Calculated properties

When h-BN [P63/mmc] is calculated with rev-vdW-DF2, the cell volume per atom is 8.9 Å³ per atom. When it is measured, the volume is 9.04 Å³/atom (diffraction).
We ran HISS on C14 Laves phase TiCr₂ (-3% (0001) biaxial strain) and found that its cell volume per atom is 12.5 Å³ per atom. Experiment gives unstrained TiCr2 (P63/mmc) a volume of 14.05 Å³/atom (diffraction).
When MnTiF6 [Fm-3m] is calculated with r²SCAN, the cell volume per atom is 15.6 Å³ per atom.
When Bi2S2Se [R3m] is calculated with LDA, the cell volume per atom is 25.2 Å³ per atom.
We ran PBEsol on Ag₃BiSe₄ [I4̄2m, No. 121] and found that its cell volume per atom is 27.3 Å³ per atom.
When TlOBr [Pmmn, No. 59] is calculated with HSE06+D3(BJ), the cell volume per atom is 22.1 Å³ per atom.
When CoCu₃Al₆ [P3m1, No. 156] (uniaxial [11̄00] strain of -1.5%) is calculated with PBEsol, the cell volume per atom is 14.0 Å³ per atom.
We ran r2SCAN+D3(BJ) on 1T'-TaTe₂ [C2/m, No. 12] (under 3 GPa) and found that its cell volume per atom is 24.9 Å³ per atom. Measurements on TaTe2 (C2/m) at ambient pressure find a volume of 26.32 Å³/atom (diffraction).
We ran r²SCAN on Ga₄Al₂NSb₅ [Pm, No. 6] and found that its cell volume per atom is 25.8 Å³ per atom.
When Sc₂Ga₃ [Immm, No. 71] (+0.5% (100) biaxial strain) is calculated with PBEsol, the cell volume per atom is 18.4 Å³ per atom.
We ran PET-OMat-S (machine-learned potential) on Eu₂AuGe [Fm3̄m, No. 225] and found that its cell volume per atom is 26.0 Å³ per atom.
We ran r²SCAN on KHgN₃O₆ [R3, No. 146] and found that its cell volume per atom is 14.5 Å³ per atom.